Simulation summary

WC run on beta-magnesium hydride in Pa-3, No. 205 finished: volume = 9.2 Å³/atom; vs observed: MgH2 (P42/mnm): volume 10.27 Å³/atom (diffraction)
SCAN run on hafnium titanium vanadium nitride (Hf2TiVN4) in P4mm, No. 99, external pressure of 2 GPa finished: density of states within about 0.2 eV of the Fermi level = 0.485 states/eV per atom
vdW-DF-C09 run on lead tin niobium oxide (PbSnNb2O6) in P4/mmm, No. 123 finished: density of states within about 0.2 eV of the Fermi level = 0.410 states/eV per atom
PBE run on intermetallic Hf2V in P-3m1, No. 164, (0001) biaxial strain, ε = -2% finished: strain normal to the (0001) plane = 1.684 %
PBE run on SnGeO4 in P-421m (remark: doubtful: it includes the strain energy of another functional's geometry) finished: formation energy = -1.58 eV/atom
PBEsol run on O'3-sodium nickel oxide, (001) biaxial strain, ε = -1.2% finished: density of states within about 0.2 eV of the Fermi level = 0.249 states/eV per atom, mean Fermi velocity = 1.396 10⁵ m/s, spin polarisation near the Fermi level = 88.90 %, largest spin moment on one atom = 0.700 μB, energy relative to the unstrained cell = 2.834 meV/atom, mean in-plane stress, positive in tension = -3.667 GPa; vs observed: unstrained NaNiO2 (monoclinic Jahn-Teller distorted layered structure, C2/m): ordered moment 1 μB (powder, for Ni, neutron diffraction)
optB88-vdW run on barium tantalum ruthenium oxide (Ba2TaRuO6) in P4/mmm, No. 123 finished: density of states within about 0.2 eV of the Fermi level = 0.356 states/eV per atom, spin polarisation near the Fermi level = -20.77 %, largest spin moment on one atom = 0.548 μB
PBE run on intermetallic Y2Ru3Ni in R-3m, No. 166 finished: density of states within about 0.2 eV of the Fermi level = 0.707 states/eV per atom
PBEsol run on Al2NP in P3m1, No. 156 finished: lowest optical phonon at the zone centre (negative if imaginary) = 145.5 cm⁻¹
PBEsol run on VO2 (vanadium dioxide) in I4/mmm, No. 139, AFM, alternating (001) planes finished: density = 1.985 g/cm³, mean distance to the nearest neighbour = 1.757 Å; vs observed: VO2 (monoclinic, P21/c): density 4.65 g/cm³ (X-ray density)
LDA run on lead gallium telluride (Pb2Ga2Te5) in P-3m1, No. 164 (remark: doubtful: it includes the strain energy of another functional's geometry) finished: formation energy = -0.15 eV/atom
PBE+D3(BJ) run on Bi2Te3-type indium(III) telluride in R-3m, No. 166, at the lattice parameters of Sb2Te3 finished: density of states within about 0.2 eV of the Fermi level = 0.330 states/eV per atom
PBE run on SiC (silicon carbide) in P-6m2, No. 187 finished: density of states within about 0.2 eV of the Fermi level = 0.283 states/eV per atom, mean Fermi velocity = 10.80 10⁵ m/s
PBEsol run on ruthenium boride (Ru2B3) in P63/mmc, No. 194, +1% biaxial strain parallel to (0001), zero out-of-plane strain (remark: without LO-TO splitting) finished: highest zone-center phonon frequency = 713 cm-1
PET-OMAD-S (machine-learned potential) run on Ag2Nb3S6Te in Amm2, No. 38, (001) biaxial strain, ε = -1.5% finished: energy relative to the unstrained cell = 5.252 meV/atom, mean in-plane stress, positive in tension = -3.062 GPa
PET-OMAD-S (machine-learned potential) run on GeSiW in Cmcm, No. 63, +1.6% strain along [100], no Poisson relaxation finished: energy relative to the unstrained cell = 4.541 meV/atom, uniaxial stress, positive in tension = 6.295 GPa